Computed values

compound  symmetry  system  method  result  expt.
tetragonal LuThFe4P4  P4/mmm, no. 123  -  r2SCAN  ΔHf -0.86 eV per atom  -
rhombohedral Co3Fe2TiO8  R-3m, no. 166  -  r²SCAN+U  mass per unit volume 5.18 g/cm^3; signed distance to the hull of all other phases (positive above) 14 meV per atom  -
inverse spinel magnesium indate  Imma, no. 74  -  r2SCAN  volume per atom 12.5 Å^3/atom  -
cubic Cs3AsCl6  Fm-3m, no. 225  -  HSE06  calculated energy band gap 4.27 eV  -
cubic MgAgAs  F-43m, no. 216  -  PBE  volume per atom 21.2 Å^3/atom  volume = 20.25 Å³/atom (diffraction)
CaMn2B6  Immm  -  r2SCAN  mass per unit volume 4.30 g/cm^3; atomisation energy per atom 5.53 eV per atom; D(EF) 0.224 per eV per atom  -
tetragonal RuVO5  P4/n, no. 85  -  r²SCAN+U  mass per unit volume 4.70 g/cm^3; signed distance to the hull of all other phases (positive above) 45 meV per atom  -
orthorhombic potassium calcium bromide (KCaBr3)  Cmcm, no. 63  -  r²SCAN+rVV10  volume per atom 31.4 Å^3/atom  -
BiCl3  Cmcm  -  HSE06  calculated smallest direct band-gap energy Eg,dir 3.88 eV  -
V4O4(OH)  P1  -  r²SCAN+U  calculated energy band gap 0.34 eV  -
CoB  P213  -  PBE  K0 284 GPa  -
rhombohedral NaLi2Zn3P3  R3m, no. 160  -  r2SCAN  ΔHf -0.54 eV per atom  -
orthorhombic Mg2VN3  Cmc21, no. 36  -  r2SCAN  net magnetic moment μ 0.00 μ_B/atom  -
orthorhombic MgCuSn  Pnma, no. 62  -  r2SCAN  net magnetic moment μ 0.00 μ_B/atom  -
monoclinic cobalt(III) fluoride (CoF3)  C2/c, no. 15  transition: Néel  r²SCAN+U fit to orders, Monte Carlo  antiferromagnetic ordering temperature T_N by total-energy mapping 373 K  CoF3 (R-3c): Néel temperature = 460 K (Mössbauer spectroscopy)
Lu2Hf3O9  Cm  -  PBE  volume per atom 12.4 Å^3/atom  -
monoclinic Ca2InTaO6  P21/c, no. 14  -  HSE06  volume per atom 12.5 Å^3/atom  -
CrOCl  Pmmn  transition: Curie  r²SCAN+U fit to orders, mean field  MFA Curie temperature from a fit to different magnetic orderings 131 K  -
hexagonal RbIrPb3  P63/mmc, no. 194  -  r²SCAN+rVV10  rigidity modulus 21 GPa; E-modulus 52 GPa  -
rhombohedral Cs3Cu3P2  R-3m, no. 166  -  HSE06  calculated smallest direct band-gap energy Eg,dir 2.04 eV  -
trigonal NaSnC3  P-3m1, no. 164  -  r²SCAN+rVV10  calculated energy band gap 0.00 eV  -
cubic cesium strontium chloride (CsSrCl3)  Im-3, no. 204  -  r2SCAN  ΔHf -2.63 eV per atom  -
monoclinic CsCoO2  C2/c, no. 15  transition: Néel  r²SCAN+U fit to orders, Monte Carlo  antiferromagnetic ordering temperature T_N by total-energy mapping 709 K  CsCoO2 (Cmce): Néel temperature = 423.7 K (by muon-spin relaxation)
orthorhombic Na2ZnH4  Cmcm, no. 63  -  r2SCAN  K0 25 GPa  -
RhPd2Zn3  P4/mmm  no spin  r2SCAN  K0 172 GPa  -
cubic Tm6InAl  Fm-3m, no. 225  -  r2SCAN  volume per atom 26.2 Å^3/atom  -
K2NiF5  P4/mmm  -  HSE06  calculated smallest direct band-gap energy Eg,dir 3.55 eV; mass per unit volume 2.88 g/cm^3  -
monoclinic Ga3PSe3  Cm, no. 8  -  HSE06  volume per atom 23.6 Å^3/atom  -
hexagonal TmIr2B  P6222, no. 180  -  PBE  ΔHf -0.70 eV per atom  -
triclinic Rb2PdAu2(CN)4  P-1, no. 2  -  r²SCANh  calculated smallest direct band-gap energy Eg,dir 2.52 eV; calculated band gap with SOC 2.42 eV; mass per unit volume 4.82 g/cm^3; signed distance to the hull of all other phases (positive above) 233 meV per atom  -
tetragonal BaZnPH  P4/nmm, no. 129  -  HSE06  calculated smallest direct band-gap energy Eg,dir 1.18 eV  -
TlAg3Te2  P-1  -  r²SCAN+rVV10  rigidity modulus 10.6 GPa; E-modulus 29.1 GPa  -